Crystal, Symmetry, Case, Method, Result, expt.
zinc-blende GaN, F-43m, -, rVV10, cell volume per atom 12.0 Å^3/atom, GaN (P63mc): volume = 11.52 Å³/atom (diffraction)
Mo2Si6W, C222, biaxially strained by -3% in the (001) plane, DFT (PBE), E_strain 34.63 meV atom⁻¹; average in-plane stress (σxx + σyy)/2 (tensile > 0) -14.43 GPa, -